When Fe2CoPd3Ni2 (Pmmm) is calculated with MACE-MPA-0 (machine-learned potential), the volume is 13 Å³/atom.

When hexagonal indium mononitride is calculated with SCAN, the volume is 16 Å³/atom. Experiment gives it a volume of 15.39 Å³/atom (diffraction).

We ran PBE+D3(BJ) on rhombohedral indium(II) sulfide (R3m) and found that its volume is 26 Å³/atom. Experiment gives InS (Pnnm) a volume of 23.29 Å³/atom (diffraction).

We ran r2SCAN on 1T-palladium ditelluride (at 1.5 GPa) and found that its volume is 24 Å³/atom. In experiments on PdTe2 (P-3m1) at ambient pressure, the volume is 23.90 Å³/atom (113 K, diffraction).

We ran r2SCAN on Sr4Ga2PN (Amm2) and found that its volume is 29 Å³/atom.

When monoclinic O5TiW (Pm) (-3.6% uniaxial strain along [001]) is calculated with PBEsol, the volume is 12 Å³/atom.

We ran SevenNet-0 (machine-learned potential) on tetragonal ClCr2P (P-4m2) and found that its volume is 21 Å³/atom.

We ran PBEsol on B11 TiAg (P4/nmm) (-0.8% biaxial strain in the (110) plane) and found that its volume is 16 Å³/atom. Experiment gives unstrained TiAg (P4/mmm) a volume of 17.17 Å³/atom (diffraction).

We ran MS2 on α-quartz SiO2 (P3121) (-1% biaxial strain in the (0001) plane) and found that its volume is 13 Å³/atom. In experiments on unstrained SiO2 (P3221), the volume is 12.56 Å³/atom (298 K, diffraction).

When monoclinic HfO2 (P21/c) is calculated with PET-OMat-S (machine-learned potential), the volume is 12 Å³/atom. In the lab, it shows a volume of 11.53 Å³/atom (diffraction).

We ran PBEsol on WC-type MoN (P-6m2) and found that its volume is 10 Å³/atom. Measurements on MoN (P63mc) find a volume of 10.01 Å³/atom (diffraction).

We ran PET-OMAD-S (machine-learned potential) on orthorhombic zinc metasilicate (Imm2) (-3% uniaxial strain along [010]) and found that its volume is 9 Å³/atom. In the lab, unstrained ZnSiO3 (C2/c) shows a volume of 11.05 Å³/atom (diffraction).

We ran PBE on rhombohedral ordered In0.2Ga0.8P (R3m) and found that its volume is 22 Å³/atom.

We ran revTPSS on 3C-carborundum (at 12 GPa) and found that its volume is 10 Å³/atom. In experiments on SiC (F-43m) at ambient pressure, the volume is 10.35 Å³/atom (diffraction).

We ran PET-OMAD-S+D3(BJ) (machine-learned potential) on Cd3ZnSe4 (Pm) and found that its volume is 26 Å³/atom.

We ran PET-OMat-S+D3(BJ) (machine-learned potential) on HfZrO4 (Pc) (-3% biaxial strain in the (001) plane) and found that its volume is 11 Å³/atom.

We ran PET-OMAD-S (machine-learned potential) on tetragonal ordered BaZr0.5Ti0.5O3 (P4mm) (-2% biaxial strain in the (001) plane) and found that its volume is 13 Å³/atom.

We ran rev-vdW-DF2 on WMo3Te8 (Imm2) (at 6 GPa) and found that its volume is 23 Å³/atom.

We ran PBEsol on monoclinic HfNiRu2Si4 (Pm) and found that its volume is 14 Å³/atom.

When NbTiN2 (P4/mmm) is calculated with PBEsol, the volume is 10 Å³/atom.

We ran optB86b-vdW on WC-type niobium(III) nitride (P-6m2) and found that its volume is 11 Å³/atom. Measurements on it find a volume of 10.44 Å³/atom (diffraction).

When orthorhombic BaMnO5Y2 (Immm) (-1.6% uniaxial strain along [100]) is calculated with PBEsol, the volume is 14 Å³/atom.

When willemite-II Si3N4 (I-43d) (+1.5% uniaxial strain along [111]) is calculated with PBEsol, the volume is 10 Å³/atom. Experimentally, unstrained Si3N4 (P63/m) has a volume of 10.40 Å³/atom (295 K, diffraction).

We ran CHGNet 0.3.0 (machine-learned potential) on monoclinic Fe3MnNi4 (P2/m) (-1.5% biaxial strain in the (001) plane) and found that its volume is 11 Å³/atom.

When trigonal ordered CdS0.5Te0.5 (P3m1) (P3m1 order with 25% unlike pairs) is calculated with Stillinger-Weber (force field), the volume is 29 Å³/atom.

When orthorhombic Se4SnTi (Imma) is calculated with PBEsol, the volume is 24 Å³/atom.

We ran CHGNet 0.3.0 (machine-learned potential) on tetragonal CoMnNi3Pd3 (P-4m2) (-3% biaxial strain in the (001) plane) and found that its volume is 13 Å³/atom.

When trigonal ordered Hf1.5Ti1.5C2 (P3m1) is calculated with MACE-MPA-0 (machine-learned potential), the volume is 14 Å³/atom.

When rhombohedral AgBiSe2 (R-3m) is calculated with PET-MAD-S 1.6 (machine-learned potential), the volume is 25 Å³/atom. Measurements on it find a volume of 24.77 Å³/atom (diffraction).

When Se (P3121) is calculated with PBE+D3(BJ), the volume is 24 Å³/atom. Experiment gives it a volume of 27.10 Å³/atom (diffraction).

We ran PET-OMat-S (machine-learned potential) on tetragonal Ag3In4 (I4/mmm) (-1.5% biaxial strain in the (001) plane) and found that its volume is 22 Å³/atom.

When cubic CdPbPt (F-43m) is calculated with SCAN, the volume is 23 Å³/atom.